Calculated properties

Calculations on BGaN3Y in No. 63 with rev-vdW-DF2 yield a density ρ of 5.112 g/cm3, an average nearest-neighbor distance ⟨dNN⟩ of 1.746 angstrom, a lattice constant a of 2.996 angstrom, a b-axis length of 18.20 angstrom, a c of 5.037 angstrom and an avg. NN distance at the Y site (3 neighbors) of 2.205 angstrom. Calculations on Heusler MnNi2Sn (+2% [110] uniaxial strain) with GGA-PBEsol yield a density ρ of 9.083 g/cm3, an average nearest-neighbor distance ⟨dNN⟩ of 2.575 angstrom, a shortest center-to-vertex distance in the Mn coordination polyhedron of 2.573 angstrom, a longest Mn bond length in the first coordination shell of 2.599 angstrom and a mean transverse strain ε_trans of -0.765 %. Calculations on FeO6RuSb2 in No. 25 with GGA-PBE (remark: doubtful) yield a density ρ of 6.000 g/cm3, an average nearest-neighbor distance ⟨dNN⟩ of 1.967 angstrom, a lattice constant a of 3.656 angstrom, a b-axis length of 7.786 angstrom, a c of 4.827 angstrom and an avg. NN distance at the Sb site (8 neighbors) of 2.561 angstrom. With GGA-PBEsol, we obtain for epsilon-Ti2N in P42/mnm a density ρ of 5.028 g/cm3, an average nearest-neighbor distance ⟨dNN⟩ of 2.061 angstrom, a lattice constant a of 4.909 angstrom, a c of 3.007 angstrom and an avg. NN distance at the Ti site (3 neighbors) of 2.061 angstrom. In experiments on it, the density is 4.913 g/cm³ (X-ray density) and a = 4.943, c = 3.036 Å (anti-rutile type, 298 K). With GGA-PBE, we obtain for CLi4SeTl2 in No. 166 a density ρ of 5.712 g/cm3, an average nearest-neighbor distance ⟨dNN⟩ of 2.584 angstrom, a lattice constant a of 3.989 angstrom, a c of 33.38 angstrom and an average distance from the Li site to its first coordination shell of 3.025 angstrom. With GGA-PBEsol, we obtain for ordered In0.125Al0.875N in No. 156 a density ρ of 3.907 g/cm3, an average nearest-neighbor distance ⟨dNN⟩ of 1.905 angstrom, a lattice constant a of 3.159 angstrom, a c of 20.45 angstrom and an avg. NN distance at the In site (4 neighbors) of 2.089 angstrom. Calculations on ordered Cd0.75Zn0.25S0.25Se0.75 in No. 6 with GGA-PBE yield a density ρ of 5.155 g/cm3, an average nearest-neighbor distance ⟨dNN⟩ of 2.530 angstrom, a lattice constant a of 6.954 angstrom, a b-axis length of 4.238 angstrom, a c of 7.340 angstrom and a lattice parameter β (conventional cell) of 90.15 °. With GGA-PBEsol, we obtain for orthorhombic BaO3Pb (initial structure: C2/m) a density ρ of 8.330 g/cm3, an average nearest-neighbor distance ⟨dNN⟩ of 2.270 angstrom, a lattice constant a of 6.020 angstrom, a b-axis length of 8.512 angstrom, a c of 6.109 angstrom and a smallest separation between any lead atom and another atom of 2.169 angstrom. As measured, it has a = 6.007, b = 8.476, c = 6.063 Å (diffraction, on the paper's own axes). As measured, BaO3Pb (perovskite, Pm-3m) has a density of 8.3 g/cm³. Calculations on PSeTe2Y2 in No. 164 with GGA-PBE yield a density ρ of 5.805 g/cm3, an average nearest-neighbor distance ⟨dNN⟩ of 2.877 angstrom, a lattice constant a of 3.996 angstrom, a c of 11.23 angstrom and an avg. NN distance at the Se site (6 neighbors) of 2.837 angstrom. With r²SCAN, we obtain for As2O7Pb2 in No. 227 a density ρ of 8.203 g/cm3, an average nearest-neighbor distance ⟨dNN⟩ of 2.017 angstrom, a lattice constant a of 10.31 angstrom and an avg. NN distance at the As site (6 neighbors) of 1.937 angstrom. Experiment gives As2O7Pb2 (phase not stated) a density of 6.85 g/cm³ (288 K, specific gravity 15/15 C). Calculations on NiPtS2 in No. 164 with GGA-PBEsol yield a density ρ of 9.125 g/cm3, an average nearest-neighbor distance ⟨dNN⟩ of 2.415 angstrom, a lattice constant a of 3.553 angstrom, a c of 5.290 angstrom and an avg. NN distance at the Ni site (8 neighbors) of 2.452 angstrom. With GGA-PBEsol, we obtain for ordered AlP0.25As0.75 in No. 38 a density ρ of 3.398 g/cm3, an average nearest-neighbor distance ⟨dNN⟩ of 2.416 angstrom, a lattice constant a of 3.978 angstrom, a b-axis length of 7.952 angstrom, a c of 11.24 angstrom and an avg. NN distance at the Al site (4 neighbors) of 2.435 angstrom.